DFT results

At the mBEEF level, In7P2AsSb4 [R3m] (remark: doubtful: it includes the strain energy of another functional's geometry) shows a formation energy of -0.2 eV per atom.

According to WC, the palladium indium antimonide Pd5InSb [P4/mmm] has a formation energy of -0.4 eV per atom.

At the HSE06+D3(BJ) level, TaWS2Se2 [P3m1] shows a formation energy of -0.9 eV per atom.

At the DFT-r2SCAN level, Li2MgHgAs2 [P-4m2] shows a formation energy of -0.6 eV per atom.

At the DFT-PBEsol level, the cesium rubidium palladium hydride CsRbPdH2 [R3m] shows a formation energy of -0.2 eV per atom.

According to DFT (LDA), B20 RhGe [P213] has a formation energy of -0.5 eV per atom. In experiments on RhGe (Pnma), the formation enthalpy is -110 kJ/mol, or -0.59 eV per atom (by direct synthesis calorimetry).

At the DFT-PBEsol level, Fr3Cs3H2Cl4 [C2/m] shows a formation energy of -1.4 eV per atom.

At the DFT-PBEsol level, W3RuN4 [P3m1] shows a formation energy of -0.1 eV per atom.

At the DFT (LDA) level, NaLi3O2 [Pn-3m] shows a formation energy of -1.8 eV per atom.

According to DFT (LDA), the yttrium scandium carbide Y4Sc2C3 [C2/m] has a formation energy of -0.4 eV per atom.

According to AM05, TiNiCu [Cmcm] (remark: doubtful: it includes the strain energy of another functional's geometry) has a formation energy of -0.2 eV per atom.

At the DFT-PBEsol level, SbRh3 [Pm-3m] shows a formation energy of -0.3 eV per atom.